First-principles data

thallium indium disulfide-II / HSE06@PBE / calculated minimum direct band gap: 1.730 eV [observed: TlInS2 (layered, C2/c): smallest direct gap = 2.58 eV (10 K, absorption and reflection spectroscopy)]
ordered GaP0.5Sb0.5 (P3m1, no. 156), on the lattice of Ga2PAs / DFT (PBE) / average DOS within approximately ±0.2 eV of the Fermi level: 0.039 states/eV per atom
cadmium telluride / HSE06@PBE / calculated minimum direct band gap: 1.460 eV [observed: band gap = 1.45 eV (298 K)]
CsCl-type ruthenium monosilicide (Pm-3m, no. 221), +0.75% uniaxial strain along [110] / DFT (PBEsol) / calculated electronic band gap: 0.00 eV [observed: unstrained RuSi (P213): band gap = 0.26 eV (electrical transport)]
rock-salt niobium monocarbide, at 5 GPa / DFT (PBE) / average DOS within approximately ±0.2 eV of the Fermi level: 0.366 states/eV per atom / mean Fermi velocity ⟨v_F⟩: 8.142 10⁵ m/s
sphalerite (zinc sulphide), +6.75% shear strain between [001] and [110] / GW (G0W0 from PBE) / calculated minimum direct band gap: 3.122 eV [observed: unstrained ZnS (β, F-43m): band gap = 3.54 eV (300 K)]
TaVW2 (P4/mmm, no. 123) / MACE-MPA-0 (machine-learned potential) / bulk modulus: 283 GPa
NbTiMo2 (Fm-3m, no. 225) / DFT (PBE) / calculated electronic band gap: 0.00 eV